First-principles data

| formula | space group | case | method | remark | result | lab value |
|---|---|---|---|---|---|---|
| monoclinic CsRbK2Cl4 | P2/m | - | r²SCAN | - | volume 35.2 Å³/atom | - |
| triclinic AgAuN4Te2 | P-1 | uniaxial strain ∥ [010]: +1.5% | optB88-vdW | - | uniaxial stress, positive in tension 0.139 GPa | - |
| orthorhombic BaCaCdSb2 | Cmc21 | - | r²SCAN | - | lowest optical phonon at the zone centre (negative if imaginary) 51.21 cm⁻¹; mean lattice thermal conductivity at 300 K 1.516 W/(m K); mean lattice thermal conductivity at 300 K with a single isotope of each element 1.527 W/(m K) | - |
| rhombohedral Mg6ZnO7 | R-3m | - | WC | - | volume 9.5 Å³/atom | - |
| cubic ScRuRhGa | F-43m | - | LDA | - | volume 14.2 Å³/atom | - |
| cubic Co3AgC | Pm-3m | - | HSEsol | doubtful; without LO-TO splitting | top optical phonon 693 cm-1 | - |
| rhombohedral MgS (magnesium monosulfide) | R3m | - | HSE06 | - | volume 22.6 Å³/atom | MgS (Fm-3m): volume = 17.61 Å³/atom (diffraction) |
| trigonal ordered AlP0.5As0.5 | P3m1 | at a pressure of 2 GPa | GFN1-xTB (tight binding) | - | volume 20.9 Å³/atom | - |